orthorhombic Hg₂CdTe₃ (Imm2, no. 44) ((010) biaxial strain, ε = -1%) was studied in Stillinger-Weber (force field), where its strain energy equals 1.455 meV per atom and its average in-plane normal stress (+ tensile, − compressive) equals -0.690 GPa. rhombohedral HfBaN₂ (R3m, no. 160) was studied in GGA-PBEsol (remark: without LO-TO splitting), where its highest Γ-point phonon frequency equals 788 cm^-1. rhombohedral AlNi (R3̄m, no. 166) ((0001) biaxial strain, ε = +1.6%) was studied in PET-OMat-S (machine-learned potential), where its lowest optical phonon frequency at Γ (imaginary shown as negative) equals 195.3 cm^-1. monoclinic VZr₃S₈ (P2/m, no. 10) was studied in r2SCAN+rVV10, where its net magnetization equals 0.08 μB per atom. Within GGA-PBEsol, rhombohedral AlInPAs (R3m, no. 160) ((0001) biaxial strain, ε = -2%) is found to have a lattice strain Δd/d0 of the (0001) planes of 1.197 %. Within MACE-MPA-0 (machine-learned potential), SrPbTi2O6 (Imm2) is found to have a volume of 12.7 Å^3/atom. Within LDA, rhombohedral Al₃InO₆ (R3̄, no. 148) is found to have a CBM effective mass of 0.39 m0. cubic CdF₂ (Fm3̄m, no. 225) (cell parameters taken from HgF₂) was studied in LDA, where its bulk modulus equals 89 GPa. Experiment gives unstrained CdF2 (Fm-3m) a bulk modulus of 105.4 GPa (adiabatic). Within GGA-PBEsol, tetragonal CrHf₂CN₂ (I4/mmm, no. 139) (remark: not the ground state) is found to have an E_f of -1.22 eV/atom. tetragonal MnPbSe₂ (I4₁/amd, no. 141) (cell parameters taken from CaMnSe₂) was studied in GGA-PBEsol, where its net magnetization equals 0.00 μB per atom. rhombohedral Sc₃AlO₆ (R3, no. 146) (uniaxial strain ∥ [0001]: +3%) was studied in HSE, where its theoretical energy gap equals 6.18 eV. orthorhombic AgYSTe (Pmm2, no. 25) was studied in GGA-PBEsol (remark: doubtful: the gap is so narrow that the bands may be inverted), where its orientationally averaged effective hole mass (harmonic average) equals 0.720 m0. Within GGA-PBEsol, monoclinic SnLa₂SrO₆ (P2₁/c, no. 14) (P = 6 GPa) is found to have a theoretical smallest direct gap of 2.024 eV. Within PET-MAD-S 1.6 (machine-learned potential), tetragonal BiNb (I4₁md, no. 109) ((001) biaxial strain, ε = +1.6%) (remark: without LO-TO splitting) is found to have a highest Γ-point phonon frequency of 214 cm^-1. orthorhombic AlPS₄ (I222, no. 23) was studied in GGA-PBEsol, where its theoretical smallest direct gap equals 2.570 eV. Within GGA-PBE, rhombohedral SnPbSSe (R3m, no. 160) (remark: without LO-TO splitting) is found to have a highest Γ-point phonon frequency of 181 cm^-1. Within GGA-PBE, monoclinic Si₆CSn₅ (Cm, no. 8) (uniaxial strain ∥ [100]: +1.2%) is found to have an a of 17.22 Å, a length of lattice vector b of 3.188 Å, a c-axis length of 9.814 Å, a calculated density of 4.777 g/cc, a mean nearest-neighbor separation of 2.357 Å and a shortest bond length from Sn to its first coordination sphere of 2.341 Å. Within r2SCAN+D3(BJ), a sheet of AuHO2 is found to have a theoretical energy gap of 1.82 eV. Within r²SCAN, rhombohedral Cs₆OBr₄ (R3̄c, no. 167) is found to have an E_f of -1.88 eV/atom. B1 AgCl (uniaxial strain ∥ [110]: -1.5%) was studied in GGA-PBEsol, where its volume equals 20.1 Å^3/atom. Experimentally, unstrained AgCl (Fm-3m) has a volume of 21.33 Å³/atom (diffraction). Within GGA-PBE, RbGeBr2I (P4/mmm) (at 2 GPa) is found to have an a of 5.424 Å, a c-axis length of 5.784 Å, a calculated density of 4.340 g/cc, a mean nearest-neighbor separation of 2.973 Å, a shortest bond length from Br to its first coordination sphere of 2.712 Å and a maximum distance from Br to its first-shell neighbors of 2.712 Å. Within SCAN, L12 Pt₃Zn is found to have a density of states N(E) averaged over approximately EF ± 0.4 eV of 0.667 states/eV per atom. Within r²SCAN, monoclinic Ga₃In₂N₅ (C2, no. 5) is found to have an orientationally averaged effective hole mass (harmonic average) of 0.290 m0. rhombohedral Zn₄HgS₅ (R3m, no. 160) was studied in SevenNet-0 (machine-learned potential), where its E_f equals -0.65 eV/atom.